{"compound": "PtCu6In", "space_group": "P-6m2", "system": "at 7.5 GPa", "method": "MACE-MPA-0 (machine-learned potential)", "V/N [A^3/atom]": 13}
{"compound": "C4H4N8O2", "space_group": "P21/c", "system": "at 6 GPa", "expt.": "C4H4N8O2 (P21/c) at ambient pressure: volume = 10.03 Å³/atom (153 K, diffraction)", "method": "r2SCAN+D4", "V/N [A^3/atom]": 8}
{"compound": "LaLuAl2O6", "space_group": "P4/mmm", "method": "SevenNet-l3i5 (machine-learned potential)", "V/N [A^3/atom]": 10}
{"compound": "C8H7NS2", "space_group": "P21", "method": "r2SCAN+D3(BJ)", "V/N [A^3/atom]": 11}
{"compound": "GaAl2BN4", "space_group": "P2/m", "method": "r2SCAN meta-GGA", "V/N [A^3/atom]": 8}
{"compound": "BeCdGe2As4", "space_group": "I-42m", "method": "optPBE-vdW", "V/N [A^3/atom]": 23}
{"compound": "HfZrMoO6", "space_group": "Cm", "method": "PET-OMat-S (machine-learned potential)", "V/N [A^3/atom]": 12}
{"compound": "Ti2Pt2Se7Te", "space_group": "P3m1", "method": "rev-vdW-DF2", "V/N [A^3/atom]": 22}
{"compound": "Li2WS4", "space_group": "I-42m", "method": "DFT-LDA", "remark": "doubtful: it relaxed to a cell whose proportions differ from the given one's by over 8%", "V/N [A^3/atom]": 22}
{"compound": "Ba2TiRuO6", "space_group": "I4/mmm", "method": "r2SCAN meta-GGA", "V/N [A^3/atom]": 13}
{"compound": "Hf5Cd4Al", "space_group": "P4/mmm", "method": "r2SCAN+SOC", "V/N [A^3/atom]": 20}
{"compound": "MgBePbSiAs4", "space_group": "C2", "method": "HSE06 hybrid DFT", "V/N [A^3/atom]": 23}
{"compound": "ordered Cs2.5Li0.5Sb0.5As0.5", "space_group": "R3m", "method": "r2SCAN meta-GGA", "V/N [A^3/atom]": 44}
{"compound": "CaSc2O4", "space_group": "Fd-3m", "expt.": "CaSc2O4 (Pnma): volume = 12.20 Å³/atom (diffraction)", "method": "r2SCAN-L", "V/N [A^3/atom]": 13}
{"compound": "ZnN2", "space_group": "C2/m", "method": "r2SCAN meta-GGA", "V/N [A^3/atom]": 14}
{"compound": "Nb11W", "space_group": "Immm", "method": "PET-MAD-S 1.6 (machine-learned potential)", "V/N [A^3/atom]": 18}